Calculated properties

crystal; symmetry; lab value; functional; volume [Å³/atom]
BaSrTi2O6; P4/mmm; -; DFT (LDA); 11.8
Sc2InN3 (scandium indium nitride); No. 12; -; DFT-PBEsol; 11.6
NbMoS4 (niobium molybdenum sulfide); No. 51; -; PBE+D3(BJ); 17.9
WSSe; No. 164; -; PBE+D3(BJ); 18.6
LiBeAs (lithium beryllium arsenide); No. 129; volume 14.57 Å³/atom (diffraction); MACE-MPA-0+D3(BJ) (machine-learned potential); 13.7
WSiC2; P63mc; -; DFT-PBEsol; 11.5
RbKS3 (rubidium potassium sulfide); No. 36; -; DFT-PBEsol; 27.5
In3Ga3AsPSb4; Cm; -; MACE-MPA-0+D3(BJ) (machine-learned potential); 28.9
cubic Ag2O; Pn-3m; volume 17.50 Å³/atom (diffraction); DFT-PBE; 18.6
Ga2AlInO6 (gallium aluminum indium oxide); No. 8; -; DFT-PBE; 11.6
Hf2GeSiO8; No. 6; -; DFT-PBEsol; 10.5
FeSb2 (iron antimonide); No. 58; volume 20.32 Å³/atom (diffraction); PET-OMat-S (machine-learned potential); 20.4